| Crystal | Symmetry | Theory | Volume per atom [Å3/atom] | observed |
|---|---|---|---|---|
| KAgNpS3 | Cmcm | r²SCAN | 25 | volume = 24.65 Å³/atom (296 K, diffraction) |
| Be10C7W2 | No. 164 | r2SCAN+rVV10 | 8 | - |